BaCuP2O7 (P-1): theory against experiment

Volume
- experiment: 12.84 Å³/atom (diffraction)
- calculated, r2SCAN+U: 12.97 Å³/atom
- calculated, r²SCAN: 12.97 Å³/atom